Simulation summary

tetragonal bismuth copper oxyselenide (P4/nmm, tetragonal) / revPBE+D3 / calculated minimum direct band gap: 0.67 eV
marcasite-type osmium diantimonide, on the r2SCAN structure / an optimally tuned hybrid with spin-orbit coupling / calculated VBM–CBM gap: 0.6 eV; vs lab value: band gap = 0.2 eV
filled skutterudite PrFe4P12 / RPBE / isotropic shear modulus: 113 GPa / isotropic modulus of elasticity E: 271 GPa / ν_iso: 0.195 / elastic tensor component C11: 306 GPa / elastic tensor component C12: 68.9 GPa / elastic tensor component C13: 68.9 GPa
rhombohedral sodium indate (R-3m, rhombohedral) / DFT-PBEsol / calculated minimum direct band gap: 2.09 eV; vs lab value: optical gap = 3.85 eV (from a Tauc plot, at an unstated temperature, by diffuse reflectance, on a powder)
triclinic strontium lithium nitridoaluminate (P-1, triclinic) / DFT-PBE / calculated minimum direct band gap: 3.15 eV
Cr2O3 (R-3c), on the r2SCAN+U structure / r2SCAN+U with independent particles and HSE06's gap / ε∞: 5.11; vs lab value: electronic permittivity = 6.5 (square of refractive index)
orthoferrite SmFeO3 (Pnma, orthorhombic) / DFT-PBEsol / formation energy: -2.4 eV per atom; vs lab value: formation enthalpy = -1355 kJ/mol, or -2.809 eV/atom (298.15 K, solid-state electrochemical cells and DSC)
hexagonal Pd2Ge / PBE+D3 / average volume per atom: 15 Å³ per atom
orthorhombic Cs2CdGe3S8 (P2_12_12_1, orthorhombic), on the r2SCAN+rVV10 structure / DD-r2SCANH with r2SCAN's spin-orbit coupling / calculated VBM–CBM gap: 4.2 eV; vs lab value: band gap = 3.38 eV (orthorhombic)
CrOCl (Pmmn) / r2SCAN+rVV10 / compression modulus: 50 GPa; vs lab value: bulk modulus = 29 GPa (orthorhombic FeOCl-type layered ambient phase, single crystal, single-crystal x-ray diffraction in diamond anvil cell)
thiospinel zinc thiochromite / optB88-vdW / average volume per atom: 18 Å³ per atom; vs lab value: volume = 17.72 Å³/atom (diffraction)
1T-titanium diselenide (P-3m1, trigonal) / DFT-HSE06 / lattice parameter along the a axis: 3.551 Å / c lattice constant: 6.709 Å; vs lab value: a = 3.53 Å (hexagonal)
cubic Cr23C6 (Fm-3m, cubic) / vdW-DF2 / formation energy: 0.0 eV per atom; vs lab value: formation enthalpy = -328.44 kJ/mol, or -0.11738 eV/atom (298 K)
cubic vacancy-ordered double perovskite rubidium hexaiodotellurate / revPBE+D3 / lattice parameter along the a axis: 11.602 Å
Mn15Si26 (I-42d) / PBE+D3 / formation energy: -0.6 eV per atom
orthorhombic bismuth oxyiodate (Pca2_1, orthorhombic), on the r2SCAN+rVV10 structure / PBE0 / calculated VBM–CBM gap: 4.2 eV; vs lab value: optical gap = 3.13 eV (orthorhombic, powder, 298 K, indirect, UV-vis diffuse reflectance)
orthorhombic La4310 (Cmce, orthorhombic) / r2SCAN0 / Ni spin moment: 1.51 Bohr magnetons
2H-tin disulfide, on the r2SCAN+rVV10 structure / AFQMC / E_coh: 3.65 eV per atom; vs lab value: cohesive energy = 3.49 eV per atom (heats of formation)
cubic zinc sulfide / PET-MAD, Reuss's bound at 300 K, on a structure that the potential relaxed and DFT didn't / compression modulus: 73 GPa; vs lab value: bulk modulus = 77.1 GPa (sphalerite, 298 K, adiabatic, from single-crystal constants)
cubic Tl3TaS4 (I-43m, cubic) / DFT-PBE / formation energy: -0.7 eV per atom
delafossite cuprous ferrite (R-3m, rhombohedral) / revPBE / ω_max(Γ) with LO-TO splitting: 607 cm⁻¹
triclinic Pb2V2O5(SeO3)2 (P-1, triclinic), on the r2SCAN structure / an optimally tuned hybrid with spin-orbit coupling / calculated VBM–CBM gap: 4.1 eV; vs lab value: Pb2V2O5(SeO3)2 (triclinic): band gap = 2.39 eV
sperrylite (platinum diarsenide) / r2SCAN, at 300 K with vibrations / average volume per atom: 18 Å³ per atom; vs lab value: volume = 17.71 Å³/atom (diffraction)
zero-dimensional perovskite tetracesium lead hexabromide (R-3c, rhombohedral) / BLYP / lattice parameter along the a axis: 14.495 Å / c lattice constant: 17.940 Å; vs lab value: a = 13.73, c = 17.32 Å (trigonal, hexagonal setting, powder X-ray diffraction)